calcite-type MgCO3
functional: BEEF-vdW
volume: 9.8 Å³/atom
observed: volume 9.31 Å³/atom (297 K, diffraction)

α-SnO (P4/nmm, no. 129)
functional: PBE0
volume: 18.1 Å³/atom
observed: volume 17.46 Å³/atom (diffraction)

beta-pyrochlore Os2CsO6
functional: AM05
volume: 14.5 Å³/atom

HfGeO4 (I41/a)
functional: rev-vdW-DF2
volume: 10.4 Å³/atom
observed: volume 10.34 Å³/atom (diffraction)

orthorhombic Ni3La4O10 (Cmce, no. 64)
functional: BEEF-vdW
volume: 12.6 Å³/atom
observed: volume 12.16 Å³/atom (diffraction)

vanadium chloride VCl3 (R-3, no. 148)
functional: HSE06+D3
volume: 22.5 Å³/atom
observed: volume 22.62 Å³/atom (diffraction)

baddeleyite (ZrO2)
functional: SCAN
volume: 11.8 Å³/atom
observed: volume 11.73 Å³/atom (298 K, diffraction)

alpha-Al2SrO4
functional: r2SCAN
volume: 13.7 Å³/atom
observed: volume 13.71 Å³/atom (diffraction)